| crystal | space group | theory | cell volume per atom [Å^3/atom] | experimental value |
|---|---|---|---|---|
| Sr2NF (strontium nitride fluoride) | I41/amd, no. 141 | r²SCAN | 18.9 | - |
| La13P12Br3 | I4/m, no. 87 | r2SCAN+rVV10 | 30.1 | - |
| Hf4Ta2AlC5 | P-62m, no. 189 | r²SCAN | 13.2 | - |
| Hf3Zr3TaOs2 | I4mm | r²SCAN | 19.8 | - |
| SrGe2As2 | P42mc | r²SCAN | 25.4 | - |
| Tl2Ge2O7 | Fd-3m | r²SCAN | 11.1 | - |
| Ta3GeC2 | P63/mmc, no. 194 | r²SCAN | 13.1 | - |
| Zn2MnO3 | Pmc21, no. 26 | r²SCAN | 12.2 | - |
| Ta4Ni4B3 | P-6m2, no. 187 | r²SCAN | 11.9 | - |
| Th3SnO4 | P4/mmm, no. 123 | GGA-PBEsol | 17.9 | - |
| Ba7SrPb4Ti4O24 | Pmm2 | r²SCAN | 14.5 | - |
| Mg2Ir2B | Immm, no. 71 | r²SCAN | 14.4 | - |
| TaRe2Si | Fm-3m, no. 225 | r²SCAN | 14.7 | - |
| Ti5SnN2 | Cmmm, no. 65 | r²SCAN | 13.9 | - |
| ZrNbAl6 | Cmmm | r²SCAN | 16.6 | - |
| LiGe2N3 | Cmc21, no. 36 | r²SCAN | 11.1 | - |
| η-Ti3N2 | R-3m, no. 166 | rev-vdW-DF2 | 11.1 | - |
| LaY2BiTa2O12 | P2/c, no. 13 | r²SCAN | 13.1 | - |
| Hf6NiGaSb | P-6 | r²SCAN | 19.8 | - |
| TaNbCH | P3m1, no. 156 | r²SCAN | 11.0 | - |
| Na2Fe2GeO6 | P43, no. 78 | r2SCAN+U | 14.8 | - |
| CaCdZrTiO6 | P42, no. 77 | r²SCAN | 12.0 | - |
| SrAg2F8 | I422, no. 97 | r²SCAN | 15.9 | - |
| Cd5OS4 | P-4m2 | r2SCAN+rVV10 | 22.8 | - |
| Zr2Ta2NbAl15 | P4/mmm, no. 123 | GGA-PBEsol | 16.2 | - |
| PbHfO4 | Pnc2, no. 30 | r²SCAN | 12.9 | - |
| τ-Co23B6 | - | r²SCAN | 9.6 | volume = 9.87 Å³/atom (diffraction) |
| LaCo11Al2 | I-42m, no. 121 | r²SCAN | 13.0 | - |
| Ni3In | P63/mmc, no. 194 | r²SCAN | 12.7 | - |
| YHfZr7Al3 | Amm2, no. 38 | r²SCAN | 21.4 | - |
| Y2O2(O2) | P-3m1 | r²SCAN | 13.6 | Y2O2(O2) (P21/c): volume = 17.16 Å³/atom (diffraction) |
| YBiHf2O8 | P1, no. 1 | r²SCAN | 12.6 | - |